Calculations on wurtzite GaN (P63mc) (+3% biaxial strain in the (11-20) plane, other dimensions held) with DFT-PBEsol yield an average distance from each atom to its closest neighbor of 1.977 angstrom, a shortest Ga–X distance (X in the first shell) of 1.977 angstrom and a distance from gallium to the furthest atom in its first coordination sphere of 2.003 angstrom.
Experimentally, YTaO4 (M' monoclinic, P2/c) has a formation enthalpy of -2067 kJ/mol, or -3.571 eV/atom (powder, 298 K, oxide melt solution calorimetry with literature oxide enthalpies). Calculations on yttrium orthotantalate (C2/m) with DFT-PBE yield a formation enthalpy of -3.23 eV/atom.
With SevenNet-0 (machine-learned potential), we obtain for Pb2ZrSnO6 (I4/m) a softest optical mode frequency at q = 0 (negative if unstable) of -84.02 cm⁻¹.
As measured, InAs (P63mc) has a highest zone-centre phonon of 217.2 cm⁻¹ (nanostructure, 78 K, Raman scattering). Calculations on wurtzite indium monoarsenide with DFT-PBE (remark: without LO-TO splitting) yield a highest phonon wavenumber at q = 0 (without LO–TO splitting) of 201 cm⁻¹.
Calculations on brucite-type H2MnO2 with rev-vdW-DF2 (remark: not the ground state) yield a GH of 30.44 GPa, a Young's modulus E in the Hill approximation of 76.37 GPa, a c11 of 131.0 GPa, a c12 of 55.33 GPa, a c13 of 21.43 GPa and a c33 of 59.24 GPa.
Calculations on PdNiBi2 (P-3m1) with MACE-MPA-0 (machine-learned potential) yield a volume of 21.4 Å3/atom.
Calculations on a 2D sheet of gallium monotelluride (+1.6% equibiaxial in-plane strain) with DFT-PBE yield an average electron effective mass of 0.12 m₀.
Calculations on Ba3C (P63/mcm) (+1% (0001) biaxial strain) with DFT-PBE yield a computed electronic band gap of 0.00 eV.
Calculations on ordered Li9Sn2.5Si1.5 (P3m1) with DFT-r2SCAN (remark: doubtful: it includes the strain energy of another functional's geometry) yield a formation enthalpy of -0.33 eV/atom.
Calculations on ordered Hf0.75Zr0.25N (Cmmm) (uniaxial [001] strain of +1.5%) with DFT-PBE yield a length of lattice vector a of 6.394 angstrom, a cell length b of 9.089 angstrom, a c-axis length of 3.265 angstrom, a density of 11.95 g/cm3, an average distance from each atom to its closest neighbor of 2.259 angstrom and a shortest Zr–X distance (X in the first shell) of 2.305 angstrom.
Measurements on unstrained SiC (cubic, F-43m) find a smallest direct gap of 6.0 eV (300 K). With GFN1-xTB (tight binding), we obtain for 4H-carborundum (uniaxial [0001] strain of +3%) a computed minimum direct band gap of 3.040 eV.
Calculations on zirconium(IV) silicate (P4/nbm) (+1.5% shear deformation between [100] and [001]) with DFT-PBEsol yield a directionally averaged hole effective mass (harmonic mean) of 1.883 m₀, a strain energy of 0.700 meV atom⁻¹ and a shear stress τ of 1.532 GPa.
With PBE0, we obtain for GeHfO4 (P21) a computed minimum direct band gap of 6.601 eV.
Calculations on HfSnO4 (Cmmm) with WC yield a volume of 12.5 Å3/atom.
Experimentally, Sc2O3 (Ia-3) has a static permittivity of 14.5. With DFT-PBEsol, we obtain for scandium sesquioxide (R-3c) a static dielectric constant of 20.4.
Calculations on AlB3N4 (Amm2) (P = 0.5 GPa) with rVV10 (remark: doubtful) yield a directionally averaged hole effective mass (harmonic mean) of 1.341 m₀.
With LAK, we obtain for Mn3Rh3Sn2 (P4mm) (remark: doubtful) a volume of 17.0 Å3/atom.
With PET-OMat-S+D3(BJ) (machine-learned potential), we obtain for AlBNAs (P-6m2) a GH of 39.41 GPa, a Young's modulus E in the Hill approximation of 100.4 GPa, a c11 of 382.9 GPa, a c12 of 144.4 GPa, a c13 of 3.86 GPa and a c33 of 28.15 GPa.
Experimentally, LiTaO3 (R3c) has a band gap of 4.7 eV. With DFT-PBEsol, we obtain for ferroelectric lithium metatantalate (R3c) a computed electronic band gap of 3.70 eV.
Calculations on SnZr3Ge4 (P-43m) with DFT-PBE (remark: doubtful) yield an average DOS within approximately ±0.2 eV of the Fermi level of 0.298 states/eV per atom.
Experimentally, Al2O3 (R-3c) has a volume of 8.50 Å³/atom (diffraction). Calculations on aluminum(III) oxide (R3m) with vdW-DF yield a volume of 9.5 Å3/atom.
With DFT-r2SCAN, we obtain for InGa4As3Sb2 (Cm) (remark: doubtful: it includes the strain energy of another functional's geometry) a formation enthalpy of -0.33 eV/atom.
Calculations on ordered Sc0.5Al0.5N (R-3m) with DFT-r2SCAN yield a volume of 9.9 Å3/atom.
Calculations on tin monocarbide (P63mc) with HSE06@PBE yield a computed minimum direct band gap of 1.429 eV.
With MACE-MPA-0 (machine-learned potential), we obtain for AgNi5Sn2 (Pm) (remark: without LO-TO splitting) a highest phonon wavenumber at q = 0 (without LO–TO splitting) of 215 cm⁻¹.
With DFT-PBE, we obtain for a 2D sheet of WSeTe (remark: doubtful) a valence band maximum below the vacuum level of 4.58 eV.
Calculations on CoNi3Si8 (Cmmm) (uniaxial [010] strain of +1.5%) with DFT-PBEsol yield a volume of 12.8 Å3/atom.
With DFT (LDA), we obtain for Cs2SnPbCl3Br3 (Pm) a directionally averaged hole effective mass (harmonic mean) of 0.160 m₀.
With r²SCAN+D3(BJ), we obtain for HfTiSe2Te2 (P3m1) (-1% (0001) biaxial strain) a length of lattice vector a of 3.721 angstrom, a c-axis length of 12.93 angstrom, a density of 6.850 g/cm3, an average distance from each atom to its closest neighbor of 2.669 angstrom, a shortest Se–X distance (X in the first shell) of 2.547 angstrom and a distance from selenium to the furthest atom in its first coordination sphere of 2.633 angstrom.
Experimentally, CuBr (cubic, F-43m) has a band gap of 2.94 eV (300 K, direct). With DFT (LDA), we obtain for copper monobromide (Fm-3m) a computed electronic band gap of 0.00 eV.
Calculations on CoZnO2 (Cm) (-2.25% (001) biaxial strain) with PET-OMat-S (machine-learned potential) yield a strain energy of 8.919 meV atom⁻¹ and a mean biaxial stress (tension positive) of -5.156 GPa.
With DFT-PBE, we obtain for Ge2SnTiO6 (P4/mmm) a volume of 12.7 Å3/atom.